| formula | symmetry | system | method | remark | result | experimental value |
|---|---|---|---|---|---|---|
| NbAl | Cmme, orthorhombic | - | DFT-LDA | - | density of states within about 0.2 eV of the Fermi level 0.529 states/eV per atom; mean Fermi velocity 4.731 10⁵ m/s | - |
| Mo3Cr3Si2 | R32, rhombohedral | uniaxial strain ε = +1.5% along [0001] | GGA-PBE | - | density of states within about 0.2 eV of the Fermi level 0.663 states/eV per atom; energy relative to the unstrained cell 2.849 meV/atom; uniaxial stress, positive in tension 4.592 GPa | - |
| ZrO2 | P4_2/nmc, tetragonal | -1% (110) biaxial strain | GW (G₀W₀@PBE) | - | calculated band gap 5.45 eV | unstrained ZrO2 (tetragonal, P42/nmc): band gap = 5.8 eV |
| PbSi7C5Ge3 | Pm, monoclinic | - | LAK | doubtful: it includes the strain energy of another functional's geometry | formation energy 0.38 eV/atom | - |
| low-cristobalite AlPO4 | - | - | GGA-PBEsol | - | formation energy -2.73 eV/atom | AlPO4 (P3221): formation enthalpy = -1734 kJ/mol, or -2.995 eV/atom (298.15 K, HF solution calorimetry of Juza et al.) |
| ZrTaAl2 | P4/mmm, tetragonal | - | GGA-PBE | - | formation energy -0.30 eV/atom | - |
| Co5Ge2Si3 | P4/mmm, tetragonal | - | r²SCAN | doubtful | volume 11.2 Å³/atom | - |
| Mg2SiO4 | P-3m1, trigonal | -3% (10-10) biaxial strain | rigid-ion Morse (force field) | - | volume 10.5 Å³/atom | unstrained Mg2SiO4 (Pnma): volume = 10.31 Å³/atom (77 K, diffraction) |
| TiNbGe4 | F222 | - | r²SCAN | - | volume 16.0 Å³/atom | - |
| CdZnSSe | P3m1, trigonal | uniaxial strain ε = +1.2% along [0001] | GGA-PBEsol | - | lattice constant a 3.994 Å; lattice constant c 6.797 Å; density 5.108 g/cm³; mean distance to the nearest neighbour 2.443 Å; shortest distance from S to its first shell of neighbours 2.405 Å; longest distance from S to its first shell of neighbours 2.514 Å | - |
| w-BN | P63mc | +1.5% biaxial strain in the (0001) plane | PET-OMAD-S (machine-learned potential) | - | lowest optical phonon at the zone centre (negative if imaginary) 435.1 cm⁻¹ | - |
| RuPtCu2Al8 | C222, orthorhombic | -0.75% (001) biaxial strain | r²SCAN | - | density of states within about 0.4 eV of the Fermi level 0.391 states/eV per atom; energy relative to the unstrained cell 1.078 meV/atom; mean in-plane stress, positive in tension -1.583 GPa | - |
| Zn3NiBr8 | - | ultrathin sheet | DFT-LDA | - | calculated band gap 0.68 eV | - |
| Zn3Ge2 | P4/mbm, tetragonal | - | r²SCAN | - | density 6.514 g/cm³; mean distance to the nearest neighbour 2.578 Å; lattice constant a 6.677 Å; lattice constant c 3.904 Å; mean distance from the Zn site to its first shell of neighbours 2.749 Å | - |
| Tl2MgZnH6 | Fm-3m | +1.6% biaxial strain in the (110) plane | GGA-PBE | - | calculated smallest direct gap 0.820 eV | - |
| GeCr2SiSe6 | R3, rhombohedral | - | rVV10 | - | bulk modulus 38 GPa | - |